Q: What does OFR2 give for tetragonal Au3 Ni1 in I4/mmm, no. 139?
A: The density of states within about 0.2 eV of the Fermi level is 0.577 states/eV per atom and the energy relative to the P4/mmm structure is 41.24 meV/atom.

Q: What does GGA-PBEsol give for monoclinic Ir1 P1 Sb1 in P2_1/c, no. 14 (-3% (001) biaxial strain)?
A: The energy relative to the unstrained cell is 41.42 meV/atom and the mean in-plane stress, positive in tension is -12.48 GPa.

Task: estimate the DFT-LDA result for hexagonal Ag1 As1 Ba1 in P-6m2, no. 187.
Answer: elastic Debye temperature 246.3 K

Q: What does DD-RSH-CAM give for trigonal Cl4 Ir4 O1 S3 in P3m1, no. 156?
A: The calculated band gap is 2.76 eV.

Q: What does r²SCAN give for RuCuSn in P4/nmm (remark: without LO-TO splitting)?
A: The highest zone-center phonon frequency is 213 cm⁻¹.

Q: What does HSE give for TaNiSi in F-43m (-2% biaxial strain in the (001) plane) (remark: without LO-TO splitting)?
A: The highest zone-center phonon frequency is 335 cm⁻¹.

Task: estimate the PET-OMat-S (machine-learned potential) result for rhombohedral ordered Hg0.4Zn0.6S0.4Se0.6 in R3m, no. 160.
Answer: formation energy -0.48 eV per atom

Q: What does PET-MAD-S 1.6 (machine-learned potential) give for tetragonal Mg1 Sc2 Zr1 in P4/mmm, no. 123?
A: The lowest optical phonon at the zone centre (negative if imaginary) is 125.0 cm⁻¹.

Task: estimate the MACE-MPA-0 (machine-learned potential) result for orthorhombic Pd1 Sn2 in Pnnm, no. 58.
Answer: formation energy -0.35 eV per atom
As measured, Pd1 Sn2 (I41/acd) has a formation enthalpy of -150 kJ/mol (at 300 K, by direct drop calorimetry).

Q: What does r²SCAN give for orthorhombic Hf1 Ni1 Ti1 in Fmmm, no. 69?
A: The formation energy is -0.27 eV per atom.

Q: What does MACE-MPA-0 (machine-learned potential) give for L12 MnPt3 in Pm-3m, no. 221 (+1% (111) biaxial strain) (remark: without LO-TO splitting)?
A: The highest zone-center phonon frequency is 187 cm⁻¹.

Q: What does PET-OMAD-S (machine-learned potential) give for rhombohedral Al5 As2 N2 Sb1 in R3m, no. 160?
A: The elastic constant C44 is 23.45 GPa, the Poisson's ratio (Hill average) is 0.380, the longitudinal speed of sound in a polycrystal is 5.302 km/s, the transverse speed of sound in a polycrystal is 2.330 km/s and the elastic Debye temperature is 298.0 K.